Computed values

Compound & Symmetry & Case & Theory & Remark & Calculated energy band gap [eV] & experiment \\
\hline
ZrGeO4 (zirconium orthogermanate) & I41/amd, No. 141 & under biaxial strain of +1% in the (001) plane & r2SCAN+rVV10 & - & 5.06 & - \\
Co2Ni3Ag & P4/mmm & +1.5% biaxial strain in the (001) plane & DFT-HSE06 & doubtful: the cell isn't fully relaxed & 0.00 & - \\
SSeZr3 & Cmcm, No. 63 & - & HSE06+D3(BJ) & - & 0.00 & - \\
Cu2O (dicopper oxide) & Pn-3m, No. 224 & uniaxial [111] strain of +1.5% & LDA+U & - & 0.95 & unstrained Cu2O (Pn-3m): band gap = 2.17 eV (yellow series) \\
Ag3RbTe2 & P-3m1, No. 164 & under biaxial strain of +0.8% in the (0001) plane & RS-DDH & - & 2.82 & - \\
ordered Ge0.5Si3.5C & R3m, No. 160 & - & HSE12s & - & 0.00 & - \\
zinc-blende Si0.5Ge0.5 & F-43m, No. 216 & under biaxial strain of +1% in the (111) plane & DFT-HSE06 & - & 1.08 & Si0.5Ge0.5 (alloy, amorphous): optical gap = 1.43 eV (film, hydrogenated a-Si,Ge:H, about 50 at.% Ge, magnetron sputtered, Tauc plot) \\
Er2InOSc & P4/mmm, No. 123 & - & DFT-HSE06 & - & 0.00 & - \\
Ca3O9W2 & R-3m, No. 166 & - & DFT-HSE06 & - & 3.83 & - \\
AlKSi & P63/mmc, No. 194 & - & vdW-DF & - & 0.60 & - \\
ReO3-type calcium zirconium hexafluoride & - & - & AM05 & - & 6.97 & - \\
Ca2Ni4B4ON & Cmmm & - & DFT-PBEsol & - & 0.00 & - \\
CuNb2Sb3 & P-4m2 & +1.5% uniaxial strain along [001] & DFT-HSE06 & - & 0.00 & - \\
AuIrS2 & R-3m, No. 166 & - & SCAN & - & 1.40 & - \\
PScSe3 & P21/m, No. 11 & - & DFT-HSE06 & - & 0.78 & - \\
monoclinic yttrium(III) oxide & - & uniaxial [100] strain of +0.75% & DD-RSH-CAM & - & 7.07 & unstrained Y2O3 (Ia-3): band gap = 5.5 eV \\
HgCd3O4 & Pmmm & on the lattice of MnCd3O4 & DFT-HSE06 & - & 0.00 & - \\
Al3GaS4Se4Sr2 & Pm, No. 6 & - & DFT-HSE06 & - & 4.10 & - \\
Al2Ga2S2SeTe3 & P1, No. 1 & - & DD-RSH-CAM & - & 3.12 & - \\
BaHMgP & P63mc, No. 186 & under biaxial strain of -3% in the (0001) plane & DD-RSH-CAM & - & 2.01 & - \\
IrSCl & P3m1 & - & HSE06+D3 & - & 2.77 & - \\
Ga2Mg2O5 & R3m, No. 160 & - & DFT-HSE06 & - & 4.14 & - \\
HgLuOS & Cmme, No. 67 & - & DFT-PBEsol & - & 0.00 & - \\
4H-zinc(II) sulfide & - & uniaxial [11-20] strain of +1% & HSE12 & - & 3.75 & unstrained ZnS (4H, P63mc): band gap = 3.85 eV \\
Pb7S8Sn & Fm-3m, No. 225 & - & BEEF-vdW & - & 0.34 & - \\
c-boron monophosphide & - & applied [110]–[001] shear of +1.5% & PBEsol+D3(BJ) & - & 1.00 & unstrained BP (F-43m): band gap = 2.0 eV (298 K) \\
KTaAs2 & I-42d & +0.8% biaxial strain in the (001) plane & mTASK & - & 0.99 & - \\
ordered W0.5Mo0.5Ge2 & P4/mmm, No. 123 & - & DFT-PBEsol & - & 0.00 & - \\
CuBS2 & I-42d & +2.25% biaxial strain in the (100) plane, other dimensions held & HISS & - & 3.39 & CuBS2 (I-42d): optical gap = 3.61 eV (at an unstated temperature, by diffuse reflectance, on a powder) \\
Cu2ILa2 & P-6m2, No. 187 & cell parameters taken from La2Ni2I & DFT-HSE06 & - & 0.00 & - \\
PdAu2Zn & I-4m2 & - & r2SCAN+rVV10 & - & 0.00 & - \\
MnNi5 & P2/m, No. 10 & - & PBEsol+SOC & - & 0.00 & - \\